Simulation summary

Formula & Space group & System & Functional & Result & experiment \\
\hline
gadolinium aluminate & R-3c & - & rigid-ion Morse (force field) & volume 10.7 Å³ per atom & GdAlO3 (Pnma): volume 10.38 Å³/atom (295 K, diffraction) \\
nickel diantimonide & Pnnm & ε_biax = +2.4% in the (001) plane & MACE-MPA-0 (machine-learned potential) & energy relative to the unstrained cell 9.432 meV/atom; mean in-plane stress, positive in tension 2.642 GPa & - \\
SnHfS2Se2 & P3m1 & - & PBE+D3(BJ) & calculated smallest direct gap 1.234 eV & - \\
WCu & R-3m & - & PBEsol & formation energy 0.42 eV per atom & - \\
HfCe3O8 & P4/mmm & - & r²SCAN & volume 12.7 Å³ per atom & - \\
BiIr2NbS8 & Pmn21 & -1% biaxial strain in the (001) plane & PBE+D3(BJ) & volume 19.7 Å³ per atom & - \\
Al7Cu4Ru & Pmmm & - & PBE & calculated band gap 0.00 eV & - \\
AlCu6Ni & R-3m & - & SevenNet-l3i5 (machine-learned potential) & formation energy -0.05 eV per atom & - \\